A neutral Y-on-Sc antisite defect in YScAlInN4 (P2/m) (32-atom supercell) was studied in evGW0@r2SCAN, where its calculated widest gap near the Fermi level equals 2.433 eV and its calculated gap between filled and empty levels equals 2.433 eV. A neutral Ti vacancy in Ca2TiO4 (Fddd) (28-atom supercell) was studied in DD-RSH-CAM (remark: doubtful: the run may have ended in a false, metastable or unconverged electronic or spin state), where its calculated widest gap near the Fermi level equals 1.821 eV, its calculated gap between filled and empty levels equals 1.561 eV, its net spin moment of the cell equals 4 μB and its largest spin moment on one atom equals 1.047 μB. A substitutional Ir impurity at the S site in GaS (gallium(II) sulfide) (R-3m) (site fraction 1/14) was studied in HSE06, where its calculated widest gap near the Fermi level equals 1.839 eV and its calculated gap between filled and empty levels equals 0.000 eV. When GaS (3-layer polytype, R-3m) is measured, the band gap is 2.55 eV (film, room-temperature photoluminescence). A substitutional Al impurity at the Pb site (site 2 of 3) in Pb3TiO5 (P21) (site fraction 1/12) was studied in DSH, where its calculated widest gap near the Fermi level equals 1.699 eV, its calculated gap between filled and empty levels equals 1.533 eV and its net spin moment of the cell equals 1 μB.